| Crystal | Symmetry | System | Method | Result | measured |
|---|---|---|---|---|---|
| Ti2Se | P4/nmm | - | DFT-r2SCAN | average volume per atom 19.0 Å^3/atom | Ti2Se (Pnnm): volume 16.46 Å³/atom (diffraction) |
| TiSnO4 | P21/c | - | r²SCAN+rVV10 | calculated direct band gap 2.23 eV | - |
| SrRu2O6 | P-31m | (0001) surface | DFT-r2SCAN | ionization potential 3.52 eV | - |
| ordered Rb0.5Li0.5NO3 | P212121 | - | DFT-r2SCAN | E_f -1.03 eV per atom | - |
| LaYIrO5 | C2/m | - | DFT-r2SCAN | total magnetic moment per atom 0.12 μB/atom | - |
| InRuO3 | R32 | - | DFT-r2SCAN | E_f -1.27 eV per atom | - |
| RbSmGaH7 | P21/c | - | DFT-r2SCAN | ρ 3.93 g cm⁻³; energy relative to the most stable decomposition products 116 meV atom⁻¹ | - |
| La5Ni2As | P212121 | - | DFT-r2SCAN | E_f -0.57 eV per atom | - |